Computed values

NbRuCo4 [F-43m] was studied in MACE-MPA-0 (machine-learned potential), where its longitudinal sound velocity v_l (polycrystalline) equals 6.107 km s⁻¹, its transverse acoustic velocity v_T in polycrystalline form equals 3.163 km s⁻¹ and its Debye characteristic temperature from elastic data equals 455.5 K.

Cs4RbKSb2 [P-62m] was studied in r2SCAN meta-GGA, where its calculated minimum direct band gap equals 0.673 eV.

rubidium trichloromanganate (RbMnCl3) [Pm-3m] was studied in r2SCAN meta-GGA, where its heat of formation equals -1.92 eV atom⁻¹. Measurements on RbMnCl3 (hexagonal, hexagonal BaTiO3 type, P63/mmc) find a formation enthalpy of -224.7 kcal/mol (298 K, solution calorimetry).

Bi3PTe6 [R3m] was studied in SCAN+rVV10 (remark: doubtful: it includes the strain energy of another functional's geometry), where its heat of formation equals -0.02 eV atom⁻¹.

Within HSE06 hybrid DFT, R-diniobium pentoxide (uniaxial strain ε = -1.2% along [001]) is found to have a largest Nb–ligand distance in the first coordination shell of 2.191 Å and a strain averaged over the two transverse directions of 0.180 %.

Ba2ZnMoO6 [Fm-3m] was studied in GGA-PBEsol, where its unit-cell parameter a equals 8.065 Å, its theoretical density equals 6.736 g/cc and its ⟨d_NN⟩ equals 2.127 Å. Experiment gives it a = 8.103 Å.

Within r2SCAN meta-GGA, PtFe4Ni3 intermetallic [C2] (uniaxial strain ε = +4.5% along [100]) is found to have a calculated energy band gap of 0.00 eV.

elemental silicon (Si) [C2/m] (+2.4% (010) biaxial strain) was studied in PET-MAD-S 1.6 (machine-learned potential), where its elastic strain energy equals 14.27 meV/atom and its average in-plane normal stress (+ tensile, − compressive) equals 4.332 GPa.

Mg4SSe2Te [C222] was studied in r2SCAN meta-GGA, where its heat of formation equals -1.39 eV atom⁻¹.

FeCo5Ga2 intermetallic [I4/mmm] (uniaxial strain ε = +2% along [100]) was studied in rev-vdW-DF2, where its net magnetic moment μ equals 1.11 μ_B/atom.

Within HSE06 hybrid DFT, anatase-type zirconium(IV) oxide [I4_1/amd] is found to have a heat of formation of -3.58 eV atom⁻¹. Measurements on ZrO2 (phase not stated) find a formation enthalpy of -258.2 kcal/mol (298 K).

Within GGA-PBEsol, strontium mercury fluoride (SrHgF4) [Cmcm] is found to have a volume per atom of 18.2 Å³/atom.

CeSn intermetallic [I4_1/amd] was studied in HSE03 (remark: doubtful: the run may have ended in a false, metastable or unconverged electronic or spin state), where its volume per atom equals 28.9 Å³/atom.

Within BLYP, iridium aluminum silicide (Ir6Al5Si) [Cmmm] (remark: doubtful: it includes the strain energy of another functional's geometry) is found to have a heat of formation of -0.75 eV atom⁻¹.

RhCo3 intermetallic [P-6m2] (uniaxial strain ε = +0.5% along [0001]) was studied in GGA-PBEsol, where its strain averaged over the two transverse directions equals -0.109 %.

Within DFT-LDA, Sn3STe5 [P3m1] is found to have a DOS within ~0.2 eV of E_F of 0.585 states/eV per atom.

Within MACE-MPA-0 (machine-learned potential), hafnium molybdenum phosphide (HfMo6P4) [P-6m2] is found to have a bulk modulus B_0 of 195 GPa.

Within GGA-PBEsol, manganese germanide (Mn3Ge) [Pm-3m] (up-up-down magnetic order) is found to have a theoretical density of 8.190 g/cc and a ⟨d_NN⟩ of 2.559 Å.

Sc2Ti2BiSb [Cmcm] was studied in r²SCAN+SOC, where its DOS within ~0.4 eV of E_F equals 1.067 states/eV per atom.

Ca2Sr2SiGe [P-4m2] was studied in r2SCAN meta-GGA, where its heat of formation equals -0.58 eV atom⁻¹.

Within GGA-PBEsol, cadmium metavanadate (CdV2O6) [Amm2] (remark: without LO-TO splitting) is found to have a maximum zone-center phonon frequency (no LO-TO splitting) of 1053 cm^-1.

Within r2SCAN meta-GGA, Fe8Ag [I4/mmm] (spins ferromagnetic) is found to have a DOS within ~0.2 eV of E_F of 0.654 states/eV per atom, a spin polarisation of the electronic states near the Fermi level of -61.25 % and a largest local magnetic moment (spin contribution) of 2.840 Bohr magnetons.

TaMnRh2 intermetallic [P4/mmm] was studied in GGA-PBEsol, where its lowest ω_opt(Γ) (< 0 if imaginary) equals 47.89 cm^-1.

Within PBEsol+DMFT, TiZrCN [R3m] (uniaxial strain ε = -1.6% along [1-100]) is found to have a largest local d moment surviving at long times in the paramagnet of 0.064 Bohr magnetons, a largest instantaneous d-shell moment m_inst of 1.470 Bohr magnetons and a quasiparticle mass renormalization of 1.076.